According to HSEsol, BaS2 (barium disulfide) (C2/c) has a volume of 29 Å³/atom. Experimentally, it has a volume of 29.04 Å³/atom (diffraction).